DFT results

At the PET-MAD-S 1.6+D3(BJ) (machine-learned potential) level, CsCu$_{3}$S$_{2}$ (#164) shows a lattice thermal conductivity at 300 K, averaged over x, y and z of 1.350 W/(m K), a 300 K lattice thermal conductivity (LTC) transverse to the c axis of 1.468 W/(m K), a c-axis lattice thermal conductivity at 300 K of 1.116 W/(m K) and an orientation-averaged phonon thermal conductivity at 300 K for isotopically pure material of 1.352 W/(m K).
At the PET-MAD-S 1.6 (machine-learned potential) level, Ga2O3 (P63/mmc) shows a lattice thermal conductivity at 300 K, averaged over x, y and z of 6.606 W/(m K), a 300 K lattice thermal conductivity (LTC) transverse to the c axis of 6.509 W/(m K), a c-axis lattice thermal conductivity at 300 K of 6.799 W/(m K) and an orientation-averaged phonon thermal conductivity at 300 K for isotopically pure material of 6.638 W/(m K). As measured, Ga2O3 (β, C2/m) has a thermal conductivity of 21 W/(m K) and a thermal conductivity of 0.2 W/(cm K), or 20 W/(m K).
At the PET-MAD-S 1.6 (machine-learned potential) level, Al2B3N5 (R3m) shows a lattice thermal conductivity at 300 K, averaged over x, y and z of 87.55 W/(m K), a 300 K lattice thermal conductivity (LTC) transverse to the c axis of 105.6 W/(m K), a c-axis lattice thermal conductivity at 300 K of 51.52 W/(m K) and an orientation-averaged phonon thermal conductivity at 300 K for isotopically pure material of 90.99 W/(m K).
According to DFT (PBEsol), GaAl2N3 (Immm) (remark: doubtful: two programs disagree under PBEsol) has a lattice thermal conductivity at 300 K, averaged over x, y and z of 24.75 W/(m K) and an orientation-averaged phonon thermal conductivity at 300 K for isotopically pure material of 24.91 W/(m K).
At the PET-MAD-S 1.6 (machine-learned potential) level, alpha-CuInSe$_{2}$ (-1.6% uniaxial strain along [110]) shows a lattice thermal conductivity at 300 K, averaged over x, y and z of 6.066 W/(m K), a 300 K lattice thermal conductivity (LTC) transverse to the c axis of 5.927 W/(m K), a c-axis lattice thermal conductivity at 300 K of 6.344 W/(m K) and an orientation-averaged phonon thermal conductivity at 300 K for isotopically pure material of 6.101 W/(m K). In the lab, unstrained CuInSe2 (I-42d) shows a thermal conductivity of 3.7 W/(m K) (298 K). In the lab, unstrained CuInSe2 (chalcopyrite, I-42d) shows a thermal conductivity of 0.086 W/(cm K) and a thermal conductivity of 3.7 W/(m K) (300 K).
According to PET-OMAD-S (machine-learned potential), PbBiO$_{2}$Br (#107) has a lattice thermal conductivity at 300 K, averaged over x, y and z of 3.544 W/(m K), a 300 K lattice thermal conductivity (LTC) transverse to the c axis of 4.996 W/(m K), a c-axis lattice thermal conductivity at 300 K of 0.638 W/(m K) and an orientation-averaged phonon thermal conductivity at 300 K for isotopically pure material of 3.554 W/(m K).
At the DFT (r2SCAN) level, BeZn$_{5}$O$_{6}$ (#157) shows a lattice thermal conductivity at 300 K, averaged over x, y and z of 19.96 W/(m K), a 300 K lattice thermal conductivity (LTC) transverse to the c axis of 18.86 W/(m K), a c-axis lattice thermal conductivity at 300 K of 22.17 W/(m K) and an orientation-averaged phonon thermal conductivity at 300 K for isotopically pure material of 21.28 W/(m K).
At the PET-OMat-S (machine-learned potential) level, GaAl$_{2}$N$_{2}$P (#8) (+2.4% biaxial strain in the (100) plane) shows a lattice thermal conductivity at 300 K, averaged over x, y and z of 28.48 W/(m K) and an orientation-averaged phonon thermal conductivity at 300 K for isotopically pure material of 29.14 W/(m K).
According to DFT (r2SCAN), Nb3VFe4Sb4 (P-43m) has a lattice thermal conductivity at 300 K, averaged over x, y and z of 19.41 W/(m K) and an orientation-averaged phonon thermal conductivity at 300 K for isotopically pure material of 19.55 W/(m K).
According to DFT (r2SCAN), Mg$_{5}$ZnO$_{6}$ (#38) has a lattice thermal conductivity at 300 K, averaged over x, y and z of 29.04 W/(m K) and an orientation-averaged phonon thermal conductivity at 300 K for isotopically pure material of 30.10 W/(m K).
According to PET-OMat-S (machine-learned potential), MgZnSe2 (R3m) (+1.5% biaxial strain in the (0001) plane) has a lattice thermal conductivity at 300 K, averaged over x, y and z of 9.585 W/(m K), a 300 K lattice thermal conductivity (LTC) transverse to the c axis of 9.880 W/(m K), a c-axis lattice thermal conductivity at 300 K of 8.997 W/(m K) and an orientation-averaged phonon thermal conductivity at 300 K for isotopically pure material of 10.03 W/(m K).
At the PET-OMat-S+D3(BJ) (machine-learned potential) level, Y$_{2}$O$_{2}$S (#194) shows a lattice thermal conductivity at 300 K, averaged over x, y and z of 13.81 W/(m K), a 300 K lattice thermal conductivity (LTC) transverse to the c axis of 15.74 W/(m K), a c-axis lattice thermal conductivity at 300 K of 9.969 W/(m K) and an orientation-averaged phonon thermal conductivity at 300 K for isotopically pure material of 13.87 W/(m K).
At the PET-OMat-S (machine-learned potential) level, AgAlO2 (P63/mmc) shows a lattice thermal conductivity at 300 K, averaged over x, y and z of 33.68 W/(m K), a 300 K lattice thermal conductivity (LTC) transverse to the c axis of 35.45 W/(m K), a c-axis lattice thermal conductivity at 300 K of 30.15 W/(m K) and an orientation-averaged phonon thermal conductivity at 300 K for isotopically pure material of 34.15 W/(m K).
At the PET-MAD-S 1.6 (machine-learned potential) level, thenardite-type Cd$_{2}$SiO$_{4}$ shows a lattice thermal conductivity at 300 K, averaged over x, y and z of 3.483 W/(m K) and an orientation-averaged phonon thermal conductivity at 300 K for isotopically pure material of 3.511 W/(m K).
At the PET-OMAD-S+D3(BJ) (machine-learned potential) level, ordered In$_{0.6}$Al$_{0.4}$As$_{0.4}$Sb$_{0.6}$ (#44) shows a lattice thermal conductivity at 300 K, averaged over x, y and z of 6.811 W/(m K) and an orientation-averaged phonon thermal conductivity at 300 K for isotopically pure material of 6.835 W/(m K).
At the PET-OMAD-S (machine-learned potential) level, ZrSnO4 (Cmmm) shows a lattice thermal conductivity at 300 K, averaged over x, y and z of 25.32 W/(m K) and an orientation-averaged phonon thermal conductivity at 300 K for isotopically pure material of 26.01 W/(m K).
At the PET-OMat-S (machine-learned potential) level, CuAsSe (#62) shows a lattice thermal conductivity at 300 K, averaged over x, y and z of 5.382 W/(m K) and an orientation-averaged phonon thermal conductivity at 300 K for isotopically pure material of 5.427 W/(m K).
According to PET-OMat-S (machine-learned potential), KLaSe2 (R-3m) has a lattice thermal conductivity at 300 K, averaged over x, y and z of 3.229 W/(m K), a 300 K lattice thermal conductivity (LTC) transverse to the c axis of 4.191 W/(m K), a c-axis lattice thermal conductivity at 300 K of 1.305 W/(m K) and an orientation-averaged phonon thermal conductivity at 300 K for isotopically pure material of 3.282 W/(m K).
According to PET-OMAD-S (machine-learned potential), ordered Ga$_{0.5}$Al$_{0.5}$BN$_{2}$ (#160) (+1% biaxial strain in the (0001) plane) has a lattice thermal conductivity at 300 K, averaged over x, y and z of 22.45 W/(m K), a 300 K lattice thermal conductivity (LTC) transverse to the c axis of 26.55 W/(m K) and an orientation-averaged phonon thermal conductivity at 300 K for isotopically pure material of 23.04 W/(m K).
At the PET-MAD-S 1.6 (machine-learned potential) level, 4H-SiC (+1% biaxial strain in the (10-10) plane) shows a lattice thermal conductivity at 300 K, averaged over x, y and z of 355.9 W/(m K), a 300 K lattice thermal conductivity (LTC) transverse to the c axis of 377.8 W/(m K), a c-axis lattice thermal conductivity at 300 K of 312.2 W/(m K) and an orientation-averaged phonon thermal conductivity at 300 K for isotopically pure material of 388.6 W/(m K). When SiC (4H, P63mc) is measured, the thermal conductivity is 4.8 W/(cm K), or 480 W/(m K) (single crystal, 5e+15 carriers per cm³, in the basal plane, 298 K, n-type, steady-state temperature difference). When unstrained SiC (4H, P63mc) is measured, the thermal conductivity is 4.9 W/(cm K) (298 K, high purity) and the thermal conductivity is 345 W/(m K) (single crystal, along c, 300 K, semi-insulating).
According to DFT (r2SCAN), ordered Mg$_{0.75}$Zn$_{0.25}$O (#129) (-2.25% biaxial strain in the (001) plane) has a lattice thermal conductivity at 300 K, averaged over x, y and z of 24.30 W/(m K), a 300 K lattice thermal conductivity (LTC) transverse to the c axis of 28.79 W/(m K), a c-axis lattice thermal conductivity at 300 K of 15.33 W/(m K) and an orientation-averaged phonon thermal conductivity at 300 K for isotopically pure material of 25.64 W/(m K).
At the DFT (r2SCAN) level, AlB$_{7}$P$_{8}$ (#156) shows a lattice thermal conductivity at 300 K, averaged over x, y and z of 123.5 W/(m K), a 300 K lattice thermal conductivity (LTC) transverse to the c axis of 126.9 W/(m K), a c-axis lattice thermal conductivity at 300 K of 116.7 W/(m K) and an orientation-averaged phonon thermal conductivity at 300 K for isotopically pure material of 126.2 W/(m K).
According to DFT (r2SCAN), NaCuS (#187) (remark: doubtful: two programs disagree under PBEsol) has a lattice thermal conductivity at 300 K, averaged over x, y and z of 2.886 W/(m K) and a 300 K lattice thermal conductivity (LTC) transverse to the c axis of 3.469 W/(m K).
According to PET-OMAD-S+D3(BJ) (machine-learned potential), YVO4 (I41/amd) (at 3 GPa) has a lattice thermal conductivity at 300 K, averaged over x, y and z of 7.056 W/(m K), a 300 K lattice thermal conductivity (LTC) transverse to the c axis of 6.024 W/(m K), a c-axis lattice thermal conductivity at 300 K of 9.121 W/(m K) and an orientation-averaged phonon thermal conductivity at 300 K for isotopically pure material of 7.062 W/(m K). Experimentally, YVO4 (I41/amd) has a thermal conductivity of 9.5 W/(m K) (single crystal, along c, undoped, approximate literature average). Experimentally, YVO4 (I41/amd) at ambient pressure has a thermal conductivity of 8.9 W/(m K) (in the basal plane, 295 K, quasi-one-dimensional flash method).
At the PET-MAD-S 1.6 (machine-learned potential) level, ordered Sc$_{0.5}$Al$_{0.5}$N (#115) shows a lattice thermal conductivity at 300 K, averaged over x, y and z of 90.23 W/(m K), a 300 K lattice thermal conductivity (LTC) transverse to the c axis of 101.4 W/(m K), a c-axis lattice thermal conductivity at 300 K of 68.00 W/(m K) and an orientation-averaged phonon thermal conductivity at 300 K for isotopically pure material of 90.30 W/(m K).
At the PET-OMat-S (machine-learned potential) level, 2H-ZnSe shows a lattice thermal conductivity at 300 K, averaged over x, y and z of 13.88 W/(m K), a 300 K lattice thermal conductivity (LTC) transverse to the c axis of 13.63 W/(m K), a c-axis lattice thermal conductivity at 300 K of 14.37 W/(m K) and an orientation-averaged phonon thermal conductivity at 300 K for isotopically pure material of 14.55 W/(m K). As measured, ZnSe (F-43m) has a thermal conductivity of 18 W/(m K) (polycrystal, CVD) and a thermal conductivity of 19 W/(m K) (298 K).
According to DFT (r2SCAN), NaIrSe$_{2}$ (#166) has a lattice thermal conductivity at 300 K, averaged over x, y and z of 5.086 W/(m K), a 300 K lattice thermal conductivity (LTC) transverse to the c axis of 6.881 W/(m K), a c-axis lattice thermal conductivity at 300 K of 1.496 W/(m K) and an orientation-averaged phonon thermal conductivity at 300 K for isotopically pure material of 5.141 W/(m K).
According to PET-MAD-S 1.6 (machine-learned potential), Sr3BPO3 (P63/mmc) has a lattice thermal conductivity at 300 K, averaged over x, y and z of 3.168 W/(m K), a 300 K lattice thermal conductivity (LTC) transverse to the c axis of 3.301 W/(m K), a c-axis lattice thermal conductivity at 300 K of 2.903 W/(m K) and an orientation-averaged phonon thermal conductivity at 300 K for isotopically pure material of 3.188 W/(m K).
At the PET-OMAD-S+D3(BJ) (machine-learned potential) level, Zn$_{3}$S$_{2}$Se (#156) shows a lattice thermal conductivity at 300 K, averaged over x, y and z of 18.50 W/(m K), a 300 K lattice thermal conductivity (LTC) transverse to the c axis of 19.40 W/(m K), a c-axis lattice thermal conductivity at 300 K of 16.68 W/(m K) and an orientation-averaged phonon thermal conductivity at 300 K for isotopically pure material of 19.54 W/(m K).
According to PET-MAD-S 1.6 (machine-learned potential), B3 BeTe (+0.5% uniaxial strain along [001]) has a lattice thermal conductivity at 300 K, averaged over x, y and z of 74.63 W/(m K), a 300 K lattice thermal conductivity (LTC) transverse to the c axis of 74.14 W/(m K), a c-axis lattice thermal conductivity at 300 K of 75.60 W/(m K) and an orientation-averaged phonon thermal conductivity at 300 K for isotopically pure material of 124.3 W/(m K).
According to PET-OMAD-S+D3(BJ) (machine-learned potential), Ga$_{2}$Te$_{5}$ (#87) has a lattice thermal conductivity at 300 K, averaged over x, y and z of 2.986 W/(m K), a 300 K lattice thermal conductivity (LTC) transverse to the c axis of 2.882 W/(m K), a c-axis lattice thermal conductivity at 300 K of 3.192 W/(m K) and an orientation-averaged phonon thermal conductivity at 300 K for isotopically pure material of 3.044 W/(m K).
At the PET-MAD-S 1.6 (machine-learned potential) level, GaAl$_{2}$BP$_{4}$ (#156) shows a lattice thermal conductivity at 300 K, averaged over x, y and z of 23.64 W/(m K), a 300 K lattice thermal conductivity (LTC) transverse to the c axis of 26.39 W/(m K), a c-axis lattice thermal conductivity at 300 K of 18.13 W/(m K) and an orientation-averaged phonon thermal conductivity at 300 K for isotopically pure material of 24.03 W/(m K).